Within HISS, orthorhombic PtSi (Pnma) is found to have a cell volume per atom of 14.7 Å^3/atom. As measured, it has a volume of 14.79 Å³/atom (diffraction).
ZnCaPN (P4/nmm) (cell parameters taken from CaNiPN) was studied in vdW-DF-cx, where its average DOS within approximately ±0.2 eV of the Fermi level equals 0.177 states/eV per atom.